{"formula": "NiAs2O6", "sg": "P-31m, #162", "case": "+2% (0001) biaxial strain", "xc": "LDA+U", "maximum atom-resolved spin moment [μ_B]": 1.814, "measured": "unstrained NiAs2O6 (P-31m): ordered moment 2.11 μB (for Ni, neutron powder diffraction)"}